Computed values

ZnCd₂MgS₄ (space group P3m1, trigonal), +0.5% (0001) biaxial strain
functional: PBEsol
remark: without LO-TO splitting
ω_max(Γ): 371 cm^-1

W₂NbCN₂ (space group P6̄m2, hexagonal), -2.4% strain applied along the [0001] axis
functional: LDA
near-Fermi-level density of states (DOS, window half-width ≈ 0.2 eV): 0.258 states/eV per atom
strain-induced change in total energy: 15.04 meV per atom
uniaxial stress (tension positive): -19.88 GPa

Cr₄FeZnS₈ (space group F4̄3m, cubic)
functional: PBE
remark: not the ground state; doubtful
near-Fermi-level density of states (DOS, window half-width ≈ 0.4 eV): 0.407 states/eV per atom
spin polarization near E_F: -21.67 %

Cd2MnSiO6 (space group Fm-3m)
functional: PBEsol
remark: not the ground state
cell volume per atom: 9.7 Å³/atom

FeNaKF₄ (space group I4mm, tetragonal), at 3 gigapascals
functional: PBEsol
cell volume per atom: 14.0 Å³/atom

MnFe4Co3 (space group Pm)
functional: PET-OMat-S (machine-learned potential)
K_0: 158 GPa

4H-carborundum (space group P6₃mc, hexagonal), starting from P63mc structure 1
functional: PBEsol
cell volume per atom: 10.3 Å³/atom
measured: SiC (R3m): volume 10.33 Å³/atom (diffraction)

mercury monoxide (space group F4̄3m, cubic)
functional: PBE0
remark: doubtful: the k-mesh, or the interpolation on it, may be too coarse
theoretical band gap: 0.52 eV
measured: HgO (Pnma): band gap 2.21 eV (300 K)

SnGe₃Se₄ (space group Pm, monoclinic)
functional: HSE03
theoretical minimum direct band gap: 1.197 eV

YGe2NbO8 (space group I-4), +2% uniaxial strain along [100], other dimensions held
functional: PBEsol
⟨d_NN⟩: 1.851 Å
smallest first-neighbour distance of oxygen: 1.784 Å
distance from oxygen to the furthest atom in its first coordination sphere: 1.800 Å

Al₃Ru₃Ti₂ (space group P4̄m2, tetragonal), +1.6% (100) biaxial strain
functional: rev-vdW-DF2
near-Fermi-level density of states (DOS, window half-width ≈ 0.2 eV): 0.514 states/eV per atom

AlGaO₃ (space group R3m, rhombohedral), -1% (0001) biaxial strain
functional: PBEsol
ε_⊥ (normal to the (0001) plane): 0.572 %

Si₅C₃Ge₂ (space group Imm2, orthorhombic), +3% strain applied along the [001] axis
functional: PBE
lattice parameter a: 3.171 Å
unit-cell edge length b: 18.07 Å
c: 4.837 Å
ρ: 3.854 g/cm3
⟨d_NN⟩: 2.019 Å
smallest first-neighbour distance of carbon: 1.915 Å

ScBiFe2O6 (space group R3), spins ferromagnetic
functional: PBE
cell volume per atom: 12.3 Å³/atom

ZnMgBr₄ (space group Cmmm, orthorhombic)
functional: RPBE
remark: without LO-TO splitting
ω_max(Γ): 302 cm^-1

ZrTiN2 (space group P-6m2), -1.5% biaxial strain in the (0001) plane
functional: LDA
cell volume per atom: 10.1 Å³/atom

Zn₂SeTe (space group P3m1, trigonal), +3% strain applied along the [0001] axis
functional: LDA
remark: without LO-TO splitting
ω_max(Γ): 208 cm^-1

Ni₂YSi₂ (space group I4/mmm, tetragonal)
functional: PBE
cell volume per atom: 15.0 Å³/atom
measured: volume 14.97 Å³/atom (diffraction)

ZnLa (space group Pm3̄m, cubic)
functional: PBEsol
cell volume per atom: 25.1 Å³/atom
measured: volume 26.37 Å³/atom (diffraction)

Li₅PS₄Cl₂ (space group Amm2, orthorhombic), -1.5% strain applied along the [010] axis
functional: GW (G₀W₀@PBE)
theoretical band gap: 4.63 eV

Zn₅Cd₃S₅Se₃ (space group Cm, monoclinic), -0.8% strain applied along the [010] axis
functional: PBE
lattice parameter a: 27.51 Å
unit-cell edge length b: 3.990 Å
c: 7.065 Å
ρ: 4.694 g/cm3
⟨d_NN⟩: 2.425 Å
smallest first-neighbour distance of cadmium: 2.539 Å

ReNbS₄ (space group P6̄m2, hexagonal), at 6 gigapascals
functional: optB88-vdW
near-Fermi-level density of states (DOS, window half-width ≈ 0.2 eV): 0.740 states/eV per atom

GeY₂Te₄ (space group I4̄m2, tetragonal)
functional: r2SCAN
E_f: -1.13 eV atom⁻¹

Zr₂PbCaO₆ (space group P4mm, tetragonal)
functional: LAK
theoretical minimum direct band gap: 4.100 eV